crystal, symmetry, case, functional, result, experiment
C2H5N7O4, "P2_1/c, #14", external pressure of 0.5 GPa, r2SCAN+rVV10, theoretical smallest direct gap 2.484 eV, -
Sr3TiPbO7, "I4mm, #107", -, HSE06, theoretical smallest direct gap 3.326 eV; mh* (harmonic average over directions) 0.520 m₀, -
C18H12N2S2, "P-1, #2", -, HISS, theoretical smallest direct gap 1.405 eV; mh* (harmonic average over directions) 1.419 m₀, -
γ-PbGe4O9, -, +1.2% axial strain in the [100] direction, evGW0@PBEsol, theoretical smallest direct gap 5.546 eV, -
GaBr2I, C2/m, at 2 GPa, r²SCAN, theoretical smallest direct gap 3.154 eV, -
PbZn3Se3Te, "Pmm2, #25", -, r2SCANh, theoretical smallest direct gap 2.533 eV, -
C18H10Cl2O2S2, "P-1, #2", -, DD-PBE0, theoretical smallest direct gap 2.940 eV, "optical gap = 2.08 eV (295 K, optical spectroscopy)"
cubic KNbO3, -, external pressure of 16 GPa, DD-r2SCANH, theoretical smallest direct gap 4.215 eV, -